Compound  Symmetry  Case  expt.  Theory  Calculated energy gap [eV]
CaSiN2 (calcium silicon nitride)  Pbca  -  optical gap 4.16 eV (orthorhombic, powder, diffuse reflection spectrum)  OFR2  3.7
langbeinite-type thallium cadmium sulfate  -  -  -  HSE06, corrected for spin-orbit coupling  5.8
BaMn2As2  I4/mmm  -  band gap 0.86 eV (single crystal, infrared transmission)  B3LYP  1.7
BaLa2In2S7  Pbam  -  -  vdW-DF3-opt2  1.1
corundum-type Mg4Ta2O9  P-3c1  on the r2SCAN structure  -  evGW0  7.3
β-triniobium octabromide  -  -  optical gap 0.37 eV (layer-dimerized low-temperature phase, single crystal, FTIR transmission spectroscopy)  HSE06+D3  1.1
anti-CdCl2-type diyttrium carbide  -  -  band gap 0 eV (metallic, no gap)  DFT (PBEsol)  0.0
CsCdAuS2  Cmme  on the r2SCAN+rVV10 structure  CsCdAuS2 (orthorhombic): band gap 3.06 eV  r2SCANh  3.2